Crystal	Symmetry	Case	Method	Result	experimental value
In$_3$GaO$_6$	R3	-	PBE	lattice constant a 5.455 Å; lattice constant c 14.45 Å; density 6.826 g/cm³; mean distance to the nearest neighbour 2.077 Å	-
CrSbO$_3$	R3c	-	PBE+U	lattice constant a 5.613 Å; lattice constant c 14.14 Å	-
GaAlN$_2$	P3m1	-	PBE	lattice constant a 3.173 Å; lattice constant c 10.28 Å; density 4.622 g/cm³; mean distance to the nearest neighbour 1.925 Å	-
V$_2$SSe$_3$	P3m1	-	PBE+D3(BJ)	lattice constant a 3.255 Å; lattice constant c 12.12 Å; density 5.535 g/cm³; mean distance to the nearest neighbour 2.435 Å; shortest distance from V to its first shell of neighbours 2.348 Å; longest distance from V to its first shell of neighbours 2.498 Å	-
AgScF$_4$	P4/mmm	at 4 GPa	PBEsol	lattice constant a 3.876 Å; lattice constant c 6.335 Å; density 3.992 g/cm³; mean distance to the nearest neighbour 2.126 Å; shortest distance from F to its first shell of neighbours 1.938 Å; longest distance from F to its first shell of neighbours 1.979 Å	-
double perovskite Ba2CoWO6	-	-	PBE+U	lattice constant a 8.208 Å	a = 8.103 Å (diffraction)
GaAlSb$_2$	R3m	at 0.5 GPa	PBE	lattice constant a 4.386 Å; lattice constant c 21.46 Å; density 4.742 g/cm³; mean distance to the nearest neighbour 2.684 Å; mean distance from the Sb site to its 4 nearest neighbours 2.685 Å	-
NiWNb$_2$Mo$_4$	P4/mmm	-	PBE	lattice constant a 4.485 Å; lattice constant c 6.305 Å; density 10.63 g/cm³; mean distance to the nearest neighbour 2.737 Å; shortest distance from W to its first shell of neighbours 2.733 Å; longest distance from W to its first shell of neighbours 2.733 Å	-
CdTaVO6	Cm	-	PBEsol	lattice constant a 9.641 Å; lattice constant b 3.689 Å; lattice constant c 6.993 Å; density 6.479 g/cm³; mean distance to the nearest neighbour 1.851 Å	-
TiSiC2	P3m1	-	PBEsol	lattice constant a 3.178 Å; lattice constant c 10.57 Å; density 3.588 g/cm³; mean distance to the nearest neighbour 1.935 Å; shortest distance from C to its first shell of neighbours 1.890 Å; longest distance from C to its first shell of neighbours 2.073 Å	-
Ge7Sn	P3m1	-3% biaxial strain in the (0001) plane	PBE	lattice constant a 4.030 Å; lattice constant c 13.79 Å; density 5.369 g/cm³; mean distance to the nearest neighbour 2.486 Å; shortest distance from Sn to its first shell of neighbours 2.573 Å; longest distance from Sn to its first shell of neighbours 2.684 Å	-
Mg$_2$SnSiN$_4$	C2	at 16 GPa	r2SCAN	lattice constant a 9.783 Å; lattice constant b 4.585 Å; lattice constant c 9.000 Å; density 4.675 g/cm³; mean distance to the nearest neighbour 1.846 Å; shortest distance from Mg to its first shell of neighbours 1.992 Å	-
Li2AgNbO4	P-6m2	at 8 GPa	PBEsol	lattice constant a 3.456 Å; lattice constant c 8.902 Å; density 5.026 g/cm³; mean distance to the nearest neighbour 1.969 Å; shortest distance from O to its first shell of neighbours 1.884 Å; longest distance from O to its first shell of neighbours 2.059 Å	-
HfZrS$_2$Se$_2$	P3m1	+2.4% biaxial strain in the (0001) plane	PBE+D3(BJ)	lattice constant a 3.759 Å; lattice constant c 11.68 Å; density 5.715 g/cm³; mean distance to the nearest neighbour 2.607 Å; shortest distance from Zr to its first shell of neighbours 2.566 Å; longest distance from Zr to its first shell of neighbours 2.707 Å	-
Ga$_7$P$_4$As$_2$Sb	R3m	-0.75% uniaxial strain along [0001]	PBE	lattice constant a 4.018 Å; lattice constant c 68.42 Å; density 4.600 g/cm³; mean distance to the nearest neighbour 2.416 Å; shortest distance from Sb to its first shell of neighbours 2.567 Å; longest distance from Sb to its first shell of neighbours 2.663 Å	-
SnZnO2	R-3m	at 12 GPa	PBEsol	lattice constant a 3.106 Å; lattice constant c 16.66 Å; density 7.731 g/cm³; mean distance to the nearest neighbour 2.192 Å; mean distance from the Sn site to its 6 nearest neighbours 2.454 Å	-
Sb2Ge3O9	-	sheet, +1% uniaxial strain in its plane, at right angles to a shortest lattice vector	r2SCAN	lattice constant a 7.305 Å; lattice constant b 7.261 Å; mean distance to the nearest neighbour 1.775 Å; height between the outermost atoms 4.798 Å; shortest distance from O to its first shell of neighbours 1.744 Å; longest distance from O to its first shell of neighbours 1.947 Å	-
Ta$_5$VB$_4$	P$\bar{3}$m1	-	PBE	lattice constant a 3.198 Å; lattice constant c 30.03 Å	-
Al2ScInN4	P2/m	+1.6% uniaxial strain along [001]	r2SCAN	lattice constant a 5.274 Å; lattice constant b 3.046 Å; lattice constant c 5.418 Å; density 5.474 g/cm³; mean distance to the nearest neighbour 2.124 Å; shortest distance from Al to its first shell of neighbours 2.063 Å	-
Ta$_6$C$_2$N	P312	-	PBE	lattice constant a 5.379 Å; lattice constant c 4.944 Å; density 15.06 g/cm³; mean distance to the nearest neighbour 2.176 Å; shortest distance from Ta to its first shell of neighbours 2.174 Å; longest distance from Ta to its first shell of neighbours 2.186 Å	-
Pb$_2$TiHfO$_6$	P4/mmm	at 4 GPa	r2SCAN	lattice constant a 4.021 Å; lattice constant c 7.964 Å; density 9.503 g/cm³; mean distance to the nearest neighbour 2.132 Å; shortest distance from O to its first shell of neighbours 1.909 Å; longest distance from O to its first shell of neighbours 2.072 Å	-
Mn$_3$Ni$_6$InGa$_2$	P$\bar{3}$m1	+1.2% biaxial strain in the (0001) plane	PBE	lattice constant a 4.204 Å; lattice constant c 10.19 Å; density 8.214 g/cm³; mean distance to the nearest neighbour 2.479 Å; shortest distance from Mn to its first shell of neighbours 2.455 Å; longest distance from Mn to its first shell of neighbours 2.988 Å	-
AlB$_3$N$_4$	P$\bar{4}$m2	-3% biaxial strain in the (110) plane	r2SCAN	lattice constant a 2.657 Å; lattice constant c 7.533 Å; density 3.610 g/cm³; mean distance to the nearest neighbour 1.605 Å; shortest distance from Al to its first shell of neighbours 1.785 Å; longest distance from Al to its first shell of neighbours 1.785 Å	-
MoCrSb4	P2/m	-	PBEsol	lattice constant a 6.074 Å; lattice constant b 3.220 Å; lattice constant c 6.899 Å; density 7.815 g/cm³; mean distance to the nearest neighbour 2.684 Å; β of the conventional cell 90.29 °	-